DFT results

Cu₂Ru (#225); DFT (PBE); lowest optical phonon frequency at Γ (imaginary shown as negative): 163.7 1/cm
Al₅Ta (#167), uniaxial [0001] strain of +0.75%; DFT (PBE) (remark: doubtful); energy relative to the unstrained structure: 0.782 meV atom⁻¹
antifluorite Rb2Se (Fm-3m), at 4 GPa; r2SCAN meta-GGA; average volume per atom: 36.5 Å^3/atom [lab value: Rb2Se (Fm-3m) at ambient pressure: volume 42.97 Å³/atom (diffraction)]
Sn5Ge (Cm), +2.4% biaxial strain in the (010) plane; PET-MAD-S 1.6 (machine-learned potential); average volume per atom: 34.2 Å^3/atom
MoS₂Se₂V (#187), -1.5% isotropic strain within the (0001) plane; PBE+rVV10L; magnetization M: 0.11 μ_B/atom
Al₂InO₆Y (#155), (0001) plane strained biaxially by -3%, remaining dimensions unchanged; DFT (PBE); theoretical E_g: 2.47 eV
ordered W₀.₅Mo₀.₅Ru₃ (#187); DFT (PBE); average volume per atom: 14.3 Å^3/atom
FeLi₃N₂ (#72), at 12 GPa; DFT (PBEsol); a-axis length: 4.598 Å; lattice constant b: 9.086 Å; unit-cell edge length c: 4.511 Å; D_calc: 3.689 g/cm³; nearest-neighbor distance averaged over all atoms: 1.932 Å; smallest first-neighbour distance of nitrogen: 1.860 Å [lab value: FeLi3N2 (Ibam): a = 4.872, b = 9.677, c = 4.792 Å (powder, X-ray diffraction, on the paper's own axes)]
GaAlB2N4 (P3m1); DFT (PBEsol); theoretical E_g: 3.48 eV
K₂O₇Zn₆ (#136), -2.4% isotropic strain within the (001) plane; DFT (PBEsol); energy relative to the unstrained structure: 7.112 meV atom⁻¹; average in-plane stress (tensile positive): -3.462 GPa
Ga₃Sb₅Sc₂ (#44), constrained to the Ga₃Al₂Sb₅ lattice; DFT (PBEsol); conduction-band effective mass: 0.49 m_0
B₄Ga₃LaO₁₂ (#155); SevenNet-l3i5 (machine-learned potential); ΔH_f: -2.37 eV atom⁻¹
Ca₂GaLi (#225); MACE-MPA-0 (machine-learned potential); bulk modulus B_0: 25 GPa
Ga5Al3N8 (Cm); DFT (PBEsol); conduction-band effective mass: 0.22 m_0
Si₈Ta₃Zr (#8); DFT (PBE); DOS within ~0.4 eV of E_F: 0.418 states/eV per atom
BaCaTi2O6 (P4/mmm), -1.6% biaxial strain in the (110) plane; r2SCAN meta-GGA; theoretical E_g: 2.15 eV